DFT-r2SCAN gives the (110) surface of SnGeSe<sub>2</sub> in Cmc2<sub>1</sub> (8.3-Å-thick slab) an average nearest-neighbour interatomic distance of 2.604 Å, a film thickness measured between the outermost atomic centers of 8.551 Å and a minimum atomic pair distance r<sub>min</sub> of 2.515 Å.

DFT (LDA) gives In3GaSe4 in Pm (remark: doubtful: it includes the strain energy of another functional's geometry) a formation energy referenced to the R3m phases of InSe and GaSe of 10.84 meV per atom.

PET-OMat-S (machine-learned potential) gives N substituting for S (site 2 of 2) in TaS2 in R-3m (1 in 16) (remark: doubtful: it includes the strain energy of another functional's geometry) a substitution energy of 0.2 eV.

SevenNet-l3i5 (machine-learned potential) gives the (100) surface of NbWSi<sub>4</sub> in C2/m (16.1-Å-thick slab) an E<sub>surf</sub> of 1.6 J m⁻².

r2SCAN+D4 predicts that a Hg dopant on an Al site (Hg<sub>Al</sub>) in InAlPAs in Pmm2 (site fraction 1/8) has a computed max. energy gap near E<sub>F</sub> of 1.402 eV and a computed HOMO-LUMO gap of 0.000 eV.

DFT-HSE06 gives a two-dimensional (2D) nanosheet of Bi<sub>4</sub>Sb<sub>2</sub>STe<sub>8</sub> in C2/m (2L) an E<sub>vac</sub> − E<sub>VBM</sub> of 5.3 eV.

DFT-PBEsol predicts that wurtzite InAs has a formation energy from the elements of -0.2 eV atom⁻¹. When InAs (F-43m) is measured, the formation enthalpy is -59.99 kJ/mol, or -0.3109 eV/atom (298 K, tin solution calorimetry).

SevenNet-0 (machine-learned potential) predicts that rock-salt AgBr has a V/N of 25 A^3/atom. Measurements on it find a volume of 24.04 Å³/atom (diffraction).

DFT-PBEsol predicts that a neutral As-on-Al antisite in Ga2AlAs3 in Cm (30-atom cell) has an average nearest-neighbor outward relaxation at the defect site of 0.121 Å and a largest displacement of a host atom of 0.140 Å.

r2SCAN+D3(BJ) predicts that the (010) surface of SrCl<sub>2</sub> in Pnnm (6.6-Å-thick slab) has an E<sub>vac</sub> − E<sub>VBM</sub> of 7.9 eV.

DFT-PBE gives a Sb dopant on a W site (Sb<sub>W</sub>) in NbWSe<sub>4</sub> in P-6m2 (site fraction 1/4) (remark: doubtful: it includes the strain energy of another functional's geometry) a substitution energy of 3.6 eV.

r2SCAN+rVV10 predicts that the (100) surface of LiFeP in P4/nmm (7.3-Å-thick slab) (remark: doubtful: it includes the strain energy of another functional's geometry) has an E<sub>surf</sub> of 1.9 J m⁻².

MACE-MPA-0 (machine-learned potential) predicts that VMnSi4 in C2/m has a V/N of 12 A^3/atom.

DFT-PBEsol gives a Sn dopant on a Nb site (Sn<sub>Nb</sub>) in NbMo<sub>2</sub> in P-3m1 (16.7% tin-substituted, +2.4% equibiaxial strain in (0001) ∥ cubic {111}) a lattice parameter a of 4.575 Å, a unit cell dimension c of 2.719 Å, an average bond length at the dopant site (8 nearest neighbors) of 2.835 Å and a ΔV<sub>atom</sub>/V<sub>atom</sub> of 0.753 %.

PBE+D3(BJ) gives Sn<sub>3</sub>GeSSe<sub>7</sub> in Pm a formation energy from the elements of -0.3 eV atom⁻¹.

DFT-PBEsol predicts that Y<sub>3</sub>GaO<sub>6</sub> in R3 has a computed E<sub>g</sub> of 4.2 eV. When Y3GaO6 (Cmc21) is measured, the band gap is 5.49 eV (powder, UV-visible absorption).

DFT-PBEsol gives Ti<sub>2</sub>SiGe in P2/m a DOS within ~0.4 eV of E<sub>F</sub> of 0.649 states/eV per atom.

DFT-PBE gives HfTiV<sub>2</sub>Zn<sub>12</sub> in I4/mmm a K<sub>0</sub> of 108 GPa.

DFT-PBEsol gives Ga<sub>4</sub>AsSb<sub>3</sub> in Cm a V/N of 27 A^3/atom.

DFT-PBE predicts that a neutral Al interstitial in BaCaAl4 in Pmmm (24-atom cell, from the pure elements) has a ΔE<sub>f</sub> of 0.1 eV.

PET-OMat-S (machine-learned potential) gives Ga<sub>3</sub>Al<sub>2</sub>PAs<sub>4</sub> in Cm a Θ<sub>D</sub> (elastic) of 357.9 K.

DFT-PBE predicts that the (010) surface of CoNiGe<sub>2</sub> in Pmc2<sub>1</sub> (17.9-Å-thick slab) has an E<sub>surf</sub> of 1.8 J m⁻².

DFT (LDA) predicts that an In dopant on a Ti site (In<sub>Ti</sub>) in rutile (TiO<sub>2</sub>) ((001)-oriented, in-plane biaxial strain of +1.2%, 1 of 8 sites doped) (remark: doubtful: it includes the strain energy of another functional's geometry) has a substitution energy of 6.5 eV.

LAK gives the (001) surface of B20 RuGe (9.7-Å-thick slab) a WF of 4.5 eV.

DFT-PBEsol gives the (110) surface of RhAl<sub>3</sub> in P4/mmm (6.0-Å-thick slab) a computed E<sub>g</sub> of 0.0 eV.

DFT (LDA) predicts that a two-dimensional (2D) nanosheet of 1T-TiSe<sub>2</sub> in P-3m1 (1 monolayer) has a WF of 5.5 eV.

DFT-PBEsol predicts that IrPt in P4/mmm has a ρλ product along [001] of 3.546 10⁻¹⁶ Ω m² and an enthalpy of mixing ΔH<sub>mix</sub> with respect to pure Fm-3m platinum and Fm-3m iridium of 109.1 meV per atom.

DFT-PBEsol gives CsKPt4Se6 in R3m a harmonic mean of the directional hole effective masses of 1.006 m₀, an isotropic shear modulus μ (Hill approximation) of 13.59 GPa, a VRH Young's modulus of 34.97 GPa, a highest zone-center phonon frequency of the computed cell of 230.8 cm⁻¹, a formation energy referenced to the R-3m phases of CsPt<sub>2</sub>Se<sub>3</sub> and KPt<sub>2</sub>Se<sub>3</sub> of 5.127 meV per atom and an isotropic Poisson ratio (VRH) of 0.286.

DFT-PBEsol predicts that ZrTi<sub>4</sub>N<sub>5</sub> in R-3m has a formation energy from the elements of -1.9 eV atom⁻¹.

HSEsol predicts that the (11-20) surface of MgSnSSe in R3m (7.8-Å-thick slab) has a computed minimum vertical band gap of 1.957 eV.

optB88-vdW predicts that HfSnO<sub>4</sub> in P2<sub>1</sub>/m has a computed max. energy gap near E<sub>F</sub> of 2.896 eV and a computed HOMO-LUMO gap of 2.896 eV.

DFT-PBE predicts that CrW<sub>3</sub> in Fm-3m has a mass density of 16.60 g/cm³, an average nearest-neighbour interatomic distance of 2.696 Å, a lattice parameter a of 6.227 Å, an average distance between Cr and its 8 nearest neighbours of 2.696 Å and an average distance between W and its 8 nearest neighbours of 2.696 Å.